Simulation summary

compound & symmetry & case & measured & functional & calculated Eg (direct) [eV] \\
\hline
RbTlTe & R3m, No. 160 & - & - & r2SCAN & 2.031 \\
SrMg3S4 & Cmmm, No. 65 & - & - & BEEF-vdW & 2.465 \\
BaMgO2 & P4/nmm & at 16 GPa & - & SCAN0 & 5.498 \\
AgAcPH & P4/nmm, No. 129 & under +1.2% shear between [100] and [001] & - & HSE06 & 0.607 \\
SrO & P42/mnm, No. 136 & - & SrO (NaCl type, Fm-3m): smallest direct gap 5.79 eV (single crystal, 2 K, direct gap at X point) & WC & 2.241 \\
YAl2InO6 & R-3 & - & - & DD-RSH-CAM & 7.480 \\
CsIrS2 & R-3m, No. 166 & - & - & DD-RSH-CAM & 2.786 \\
YCuOS & P4/nmm, No. 129 & pressurized to 5 GPa & - & r2SCAN & 2.186 \\
ordered Sr0.75Ba0.25S & Pm-3m, No. 221 & - & - & HSE06 & 3.226 \\
AgAlS2 & R-3m, No. 166 & -1.2% [1-100] uniaxial strain & unstrained AgAlS2 (chalcopyrite, I-42d): band gap 3.13 eV & r2SCAN50 & 5.743 \\
CaMg2In2N4 & Cm & - & - & AK13 & 1.429 \\
NaCuHgGeSSe3 & P1, No. 1 & in the unit cell of NaCuHgSnSSe3 & - & PBEsol0 & 1.517 \\
SrAl2P2 & R-3m, No. 166 & - & - & r2SCAN & 1.706 \\
MgZrRhAl & F-43m, No. 216 & - & - & vdW-DF-cx & 1.111 \\
In3SiCN3 & Pm, No. 6 & in the unit cell of Ga3SiCN3 & - & RS-DDH & 3.017 \\
ordered In0.5Al0.5S & C2/c, No. 15 & in the unit cell of InAlSe2 & - & PBEsol & 1.032 \\
Ca2PdPtH8 & C2/m, No. 12 & - & - & HSE06 & 2.708 \\
ordered AlP0.25As0.75 & R3m, No. 160 & - & - & DD-r2SCANH & 3.173 \\
Rb5KSOTe & P4mm, No. 99 & - & - & mBEEF & 0.834 \\
Cs2KInI4 & P2/m, No. 10 & - & - & CAM-B3LYP & 6.376 \\
Ga3BP4 & P-4m2, No. 115 & +1.5% biaxial strain parallel to (001) & - & r2SCAN & 0.923 \\
orthorhombic LaScO3 & - & +1.2% [010] uniaxial strain & unstrained LaScO3 (Pnma): band gap 6.0 eV (onset of optical conductivity) & evGW0@r2SCAN & 7.108 \\
HfSiO4 & P-421m, No. 113 & - & - & HSE06 & 4.823 \\
Mg2ZnP2 & P3m1 & - & - & HISS+SOC & 2.621 \\